First-principles data

LDA gives ZrSi$_{3}$C$_{2}$Ge$_{2}$ (P3m1) a DOS within ~0.2 eV of E$_{F}$ of 0.331 states/eV per atom. LAK predicts that AlPb$_{2}$VO$_{6}$ (Amm2) (remark: doubtful: it includes the strain energy of another functional's geometry) has an enthalpy of formation of -2.28 eV atom⁻¹. r2SCAN predicts that CsKHCl (P4mm) (ε_[001] = -1.2%, uniaxial) has an effective mass of electrons of 0.88 m_0. PBEsol predicts that GeSiO4 (Cmmm) (on the lattice of SnSiO4) has a calculated minimum direct band gap of 1.091 eV. PBE+D3 gives GaAlAsSb (R3m) a volume of 26.1 Å³/atom. As measured, unstrained AlSb (F-43m) has a volume of 28.86 Å³/atom (diffraction). r2SCAN gives aluminium antimonide (Pmmn) (+0.8% equibiaxial strain in (100)) (remark: doubtful) a volume of 23.7 Å³/atom. PBEsol gives YSc$_{4}$InN$_{6}$ (Cm) (ε_[010] = -4.5%, uniaxial) (remark: doubtful) an effective mass of electrons of 0.34 m_0. PBEsol gives Pb3SSe2 (C2/m) (+1.2% biaxial strain in the (001) plane) (remark: doubtful: it relaxed to a cell whose proportions differ from the given one's by over 8%) an energy relative to the unstrained structure of 1.978 meV atom⁻¹ and an average in-plane stress (tensile positive) of 0.918 GPa. PBE predicts that Rb$_{2}$ScAgCl$_{6}$ (P4/mmm) (ε_[110] = +3%, uniaxial) has a direction-averaged hole mass m$_{h}$ (harmonic mean) of 0.828 m_0. LDA gives TaSi$_{5}$C$_{6}$ (P3m1) (-0.8% equibiaxial strain in (11$\bar{2}$0)) a DOS within ~0.4 eV of E$_{F}$ of 0.186 states/eV per atom. r2SCAN predicts that Ag4Cu3Al (Pmm2) has a volume of 14.9 Å³/atom. rev-vdW-DF2 predicts that HfReS$_{2}$Se$_{2}$ (P$\bar{6}$m2) (+1.2% equibiaxial strain in (0001)) has a DOS within ~0.2 eV of E$_{F}$ of 0.407 states/eV per atom, an energy relative to the unstrained structure of 3.935 meV atom⁻¹ and an average in-plane stress (tensile positive) of 2.545 GPa. In experiments on Bi (R-3m), the volume is 35.07 Å³/atom (78 K, diffraction). rSCAN predicts that elemental bismuth (P6$_{3}$/mmc) has a volume of 31.4 Å³/atom. PBEsol predicts that orthorhombic barium strontium hafnium oxide (BaSrHf2O6) (Imm2) (pressurized to 10 GPa) (remark: without LO-TO splitting) has a top zone-centre optical mode of 859 cm⁻¹. r2SCAN gives MoSnN2 (R-3m) (at 7.5 GPa) a volume of 12.4 Å³/atom. optB86b-vdW gives ZrTa (P$\bar{3}$m1) an enthalpy of formation of 0.24 eV atom⁻¹. r2SCAN predicts that K$_{4}$CdP$_{2}$ (R$\bar{3}$m) (ε_[11$\bar{2}$0] = +1.6%, uniaxial) has a lowest q = 0 optical phonon frequency ν$_{opt}$ (minus sign if imaginary) of 51.19 cm⁻¹. PBE gives Co$_{2}$NiPAs$_{2}$ (Cmc2$_{1}$) a net magnetic moment μ of 0.00 Bohr magnetons per atom. RPBE predicts that TiNbO$_{4}$ (I$\bar{4}$m2) (+2.4% equibiaxial strain in (001)) has a DOS within ~0.2 eV of E$_{F}$ of 0.646 states/eV per atom. PBEsol predicts that Sc$_{3}$YN (Pm$\bar{3}$m) has an enthalpy of formation of -0.61 eV atom⁻¹. SCAN gives Mn$_{2}$CrCo (Pmm2) a DOS within ~0.2 eV of E$_{F}$ of 1.148 states/eV per atom and a mean Fermi speed of 2.708 10⁵ m/s. PBE+D3(BJ) predicts that LuScCl$_{6}$ (R3) has a direction-averaged hole mass m$_{h}$ (harmonic mean) of 1.385 m_0. r2SCAN gives a nanosheet of mercury dibromide a calculated energy band gap of 2.52 eV. r2SCAN gives Li$_{2}$I$_{3}$ (R$\bar{3}$c) a DOS within ~0.2 eV of E$_{F}$ of 0.952 states/eV per atom. r2SCAN predicts that SrV2AgO6 (Cmmm) has a largest local magnetic moment (spin contribution) of 0.630 μB. r2SCAN+rVV10 gives WMo$_{3}$SeTe$_{7}$ (P3m1) (+0.75% equibiaxial strain in (0001)) a direction-averaged hole mass m$_{h}$ (harmonic mean) of 1.193 m_0, an energy relative to the unstrained structure of 1.424 meV atom⁻¹ and an average in-plane stress (tensile positive) of 1.205 GPa. PBEsol predicts that Li7TaO6 (R3) (-1.5% uniaxial strain along [1-100]) (remark: doubtful) has an effective mass of electrons of 2.40 m_0. PBE predicts that GaAl6BAs8 (P-42m) has an enthalpy of formation of -0.35 eV atom⁻¹. PBEsol predicts that zinc metasilicate (C2/m) (ε_[010] = -2.25%, uniaxial) has an energy relative to the unstrained structure of 5.066 meV atom⁻¹ and a uniaxial stress σ (positive in tension) of -7.344 GPa. PBEsol predicts that MnFeNi$_{2}$ (Pmmm) (-1.5% equibiaxial strain in (010)) has a maximum first-shell bond length around iron of 2.481 angstrom and a lattice strain Δd/d$_{0}$ of the (010) planes of 1.487 %. PBEsol gives MgZnSi$_{2}$O$_{6}$ (R3) an enthalpy of formation of -2.58 eV atom⁻¹. PBE+D3(BJ) predicts that ordered Hf$_{0.5}$Ti$_{0.5}$Cl$_{4}$ (P2) (ε_[001] = -1.5%, uniaxial) has a volume of 26.2 Å³/atom.